First-principles data

HSE06 predicts that CaY2O4 (#64) has a mean atomic volume of 15.6 Å3/atom. r2SCAN gives La3ZnO (#63) a mean atomic volume of 25.2 Å3/atom. r2SCAN gives ZrOSe (P213) a mean atomic volume of 16.6 Å3/atom. r2SCAN gives TaV3 (#225) a mean atomic volume of 14.9 Å3/atom. r2SCAN+rVV10 gives WNi8 (#139) a mean atomic volume of 10.8 Å3/atom. r2SCAN+rVV10 gives Cs2SrP2O7 (C2/c) a mean atomic volume of 17.0 Å3/atom. As measured, it has a volume of 17.33 Å³/atom (diffraction). r2SCAN predicts that La3MgO (#221) has a mean atomic volume of 26.9 Å3/atom. r2SCAN gives Cu3In2GaSe6 (#5) a mean atomic volume of 23.6 Å3/atom. r2SCAN+rVV10 predicts that CdIn4P4S (#160) has a mean atomic volume of 25.4 Å3/atom. r2SCAN+rVV10 gives Zn2GeO4 (#148) a mean atomic volume of 13.2 Å3/atom. In the lab, Zn2GeO4 (R-3) shows a volume of 13.41 Å³/atom (diffraction). r2SCAN+rVV10 predicts that double perovskite LiBa2ReO6 (#225) has a mean atomic volume of 13.2 Å3/atom. r2SCAN predicts that Ca3AlGe3 (Imm2) has a mean atomic volume of 24.1 Å3/atom. r2SCAN predicts that BaIn2 (Imma) has a mean atomic volume of 32.6 Å3/atom. r2SCAN predicts that ordered Mg0.75Zn0.25S (#215) has a mean atomic volume of 21.8 Å3/atom. r2SCANh gives wolframite-type MnMoO4 a mean atomic volume of 11.3 Å3/atom. Measurements on MnMoO4 (C2/m) find a volume of 14.23 Å³/atom (diffraction). r2SCAN gives Zr2SiSb3 (#11) a mean atomic volume of 22.5 Å3/atom. r2SCAN+rVV10 predicts that Ca2Co3As4 (#115) has a mean atomic volume of 17.3 Å3/atom. r2SCAN gives Zr6CuO (#2) a mean atomic volume of 19.2 Å3/atom. r2SCAN predicts that TbPdIn (#189) has a mean atomic volume of 21.8 Å3/atom. r2SCAN gives InGeO3 (#12) a mean atomic volume of 13.3 Å3/atom. r2SCAN predicts that Y4HfN5 (#12) has a mean atomic volume of 13.9 Å3/atom. HSE06 gives SrHfP2 (#166) a mean atomic volume of 22.7 Å3/atom. r2SCAN+rVV10 predicts that Rb2SiS3 (#12) has a mean atomic volume of 29.0 Å3/atom. In experiments on it, the volume is 29.48 Å³/atom (296 K, diffraction). r2SCAN+rVV10 predicts that SrNi2Ge (#194) has a mean atomic volume of 18.8 Å3/atom. HSE06 gives Hg2PbSiP4 (#82) a mean atomic volume of 23.8 Å3/atom. r2SCAN gives LuMoC2 (#62) a mean atomic volume of 12.3 Å3/atom. r2SCAN predicts that TaMo8 (#139) has a mean atomic volume of 15.9 Å3/atom. r2SCAN predicts that Zr4Tc (#87) has a mean atomic volume of 21.1 Å3/atom. r2SCAN gives Ti4Fe (#87) a mean atomic volume of 15.5 Å3/atom. r2SCAN+rVV10 predicts that Mg2ZnP2 (#156) has a mean atomic volume of 18.1 Å3/atom. r2SCAN predicts that Ga2Si2O7 (C2/m) has a mean atomic volume of 10.4 Å3/atom. r2SCAN+rVV10 predicts that PdGe2 (#58) has a mean atomic volume of 17.4 Å3/atom.